Li4AgCl5 (P21) / r²SCAN / average volume per atom 22 Å^3/atom
Mn2Pt3(CN)6 (P-31m) / r²SCAN / average volume per atom 14 Å^3/atom
CsAs3F10 (P21) / r²SCAN / average volume per atom 19 Å^3/atom
BeGeV2O8 (P-4) / r²SCAN / average volume per atom 17 Å^3/atom
KMnHO (Cc) / r2SCAN+rVV10 / average volume per atom 15 Å^3/atom
SrCeN2 (R-3m) / r²SCAN / average volume per atom 17 Å^3/atom [experiment: volume 17.00 Å³/atom (diffraction)]
brownmillerite Ca2CoAlO5 / r2SCAN+U / average volume per atom 12 Å^3/atom
ThIn (P4/mmm) / r²SCAN / average volume per atom 29 Å^3/atom [experiment: ThIn (Pbcm): volume 29.22 Å³/atom (diffraction)]